YbCd6 (I23): calculated and measured properties

### Lattice constant a
| source | value | notes |
|---|---|---|
| measured | 15.638 Å | diffraction |
| PBE+D3 | 15.5 Å | calculated |
| DFT (r2SCAN) | 15.6 Å | calculated |
| r2SCAN+rVV10 | 15.48 Å | calculated |
| hybrid DFT (HSE06) | 15.8 Å | calculated |
| HSE06+D3 | 15.39 Å | calculated |
| DFT (PBEsol) | 15.42 Å | calculated |
| DFT (PBE) | 15.81 Å | calculated |
| r2SCAN+D4 | 15.52 Å | calculated |
| r2SCAN+D3 | 15.46 Å | calculated |
| BLYP | 16.33 Å | calculated |
| revPBE | 16.03 Å | calculated |
| DFT (LDA) | 15.17 Å | calculated |
| PBE0 | 15.76 Å | calculated |
| RPBE | 16.11 Å | calculated |

### Volume
| source | value | notes |
|---|---|---|
| measured | 22.76 Å³/atom | diffraction |
| hybrid DFT (HSE06) | 23.46 Å³/atom | calculated |
| r2SCAN+D3 | 22 Å³/atom | calculated |
| HSE06+D3 | 21.71 Å³/atom | calculated |
| r2SCAN+rVV10 | 22.06 Å³/atom | calculated |
| revPBE | 24.5 Å³/atom | calculated |
| PBE+D3 | 22.18 Å³/atom | calculated |
| DFT (PBE) | 23.54 Å³/atom | calculated |
| RPBE | 24.9 Å³/atom | calculated |
| DFT (LDA) | 20.77 Å³/atom | calculated |
| PBE0 | 23.31 Å³/atom | calculated |
| DFT (PBEsol) | 21.81 Å³/atom | calculated |
| HSEsol | 22.25 Å³/atom | calculated |
| DFT (r2SCAN) | 22.58 Å³/atom | calculated |
| BLYP | 25.91 Å³/atom | calculated |